Simulation summary

* VPd2Au (P4/mmm): mBEEF volume 14.8 Å³/atom
* SnGe8Pb3 (Pmm2), P = 1.5 GPa: SevenNet-0 (machine-learned potential) (remark: doubtful: it relaxed to a cell whose proportions differ from the given one's by over 8%) volume 28.4 Å³/atom
* NaS (P-6m2): rSCAN volume 22.3 Å³/atom [measured: NaS (R-3m): volume 26.23 Å³/atom (diffraction)]
* Ca2CoPt3 (R-3m): HSE06 (remark: not the ground state) volume 18.3 Å³/atom